According to DFT (LDA), a neutral platinum vacancy (V_Pt) in TiPt5Si (P4/mmm) (Pt-rich regime) has a formation enthalpy of 1.85 eV.

According to DFT-r2SCAN, the (110) surface of Y3Zr2Sn2Ge (Cmcm) has a surface energy per unit area of 1.33 J/m².

According to DFT-r2SCAN, Ti4O (Pmmm) has an average volume per atom of 14.1 Å3/atom.

At the r2SCAN+rVV10 level, SrCd2As2 (P6_3/mmc) shows a G-modulus of 28 GPa and an E-modulus of 71 GPa.

According to DD-r2SCANH, Be2CO4 (R-3) has a theoretical bandgap energy of 11.41 eV.

At the DFT-r2SCAN level, manganese disilicide (Fddd) shows a formation energy per atom of -0.10 eV/atom.

According to r2SCAN+D4, LiGeSeS (P-1) has a G-modulus of 12 GPa and an E-modulus of 30 GPa.

According to DFT-r2SCAN, a dilute Cu solute in ScHf2NbC3N (R3m) has a solution energy of Cu of 2.82 eV, an enthalpy of solution of Cu at saturation of 2.82 eV, a misfit volume of Cu of 9.0 Å3 and a change in heat of solution ΔH_sol on going from the elemental reference to saturation of 0.00 eV.

At the DFT-r2SCAN level, the (102) surface of InBF4 (Pnma) shows a surface energy per unit area of 0.09 J/m².

At the DFT-r2SCAN level, Ba3Ge4Se (Pnma) shows an average volume per atom of 32.3 Å3/atom.

According to DFT-r2SCAN, Np4Zr5C5N4 (I4/mmm) has a K0 of 199 GPa.

At the r2SCAN+U level, Ni3GeV4O16 (C2/m) shows a theoretical density of 4.34 g/cm³ and an energy relative to competing phases of 67 meV per atom.

At the an optimally tuned hybrid (PBE-based) level, Ba5Sb2O2 (Amm2) shows a short-range HFX fraction αSR (tuned) of 26.5 % and a ⟨r²⟩ − ⟨r⟩² of the Wannier function used for tuning of 4.98 Å².

According to DFT-r2SCAN, Pt3In2 (Pnma) has an average volume per atom of 18.4 Å3/atom.

According to r2SCAN+rVV10, Ga2AlS4 (R-3m) has an average volume per atom of 20.4 Å3/atom.

At the r2SCAN, from the elastic constants level, Sc2Zr5GeSe14 (P-1) shows a polycrystalline P-wave velocity VP of 3.59 km/s, a transverse elastic wave velocity vt of the polycrystalline material of 2.15 km/s and a Debye temperature (TD) derived from the elastic tensor of 224 K.

At the r2SCAN+rVV10 level, Cu3In5As2Se6 (I-43m) shows a G-modulus of 24 GPa and an E-modulus of 64 GPa.

According to RPBE, ScVFe2 (Fm-3m) (compare: elements) has a GGA-RPBE atomic volume of 13.49 Å3/atom, a formation energy computed using the RPBE functional of -0.065 eV/atom and a highest RPBE on-site magnetic moment of 0.00 μ_B.

At the DFT-HSE06 level, AcSiSe3 (P21/c) shows a theoretical bandgap energy of 3.21 eV.

According to G0W0 with spin-orbit coupling, Si2Te3I2 (P-4) has a theoretical bandgap energy of 2.55 eV.

Measurements on CuAlO2 (R-3m) find an electronic permittivity of 3.6 (single crystal, along c, refractive index from interference fringes). According to DFT-r2SCAN, delafossite copper(I) aluminate (R-3m) has an optical dielectric constant calculated with r2SCAN of 5.23.

According to DFT-r2SCAN, Ti3TaNbC4N (Cm) has an average volume per atom of 10.5 Å3/atom.

According to DFT-r2SCAN, a neutral titanium vacancy (V_Ti) in Hf18Ti19Si17 (R3m) has a change in net magnetic moment per vacancy of 0.01 μ_B.

According to r2SCAN+rVV10, SrMg2Se3 (P-3m1) has a K0 of 59 GPa.

According to the RPA on parting layers (on PBEsol's orbitals, with r2SCAN+rVV10's spacing and relaxation), Sn2(OH)Cl2F3 (P1) has an exfoliation energy per unit area at the RPA level of 17.0 meV Å⁻².

At the r2SCAN+U+rVV10 level, HgCo12Si16O41Cl8 (Cm) (remark: the magnetic order is undecided) shows a max. atomic moment of 2.60 μ_B, a μ_0M_s of 0.40 T and an energy of the lowest non-ferromagnetic order relative to the ferromagnetic state of 0.0 meV per magnetic atom.

According to DFT-r2SCAN, AcRuSi (P4/nmm) (remark: the magnetic order is undecided) has a max. atomic moment of 0.02 μ_B, a μ_0M_s of 0.02 T and an absolute spin polarisation at the Fermi level of 4 %.

At the DFT-r2SCAN level, NiRh2Bi6 (Cm) shows a G-modulus of 19 GPa and an E-modulus of 49 GPa.

According to DFT-PBEsol, BaSr4Be2TiN6 (P4/nmm) has a formation energy per atom of -1.02 eV/atom.

According to r2SCAN+rVV10, ordered In0.875Al0.125As (P2_12_12) has a formation energy per atom of -0.39 eV/atom.

According to DFT-HSE06, BaZnSi3P4 (P21/m) has a theoretical bandgap energy of 1.29 eV.

At the r2SCAN+U level, barium cuprate (Cmcm) shows a G-modulus of 36 GPa and an E-modulus of 95 GPa.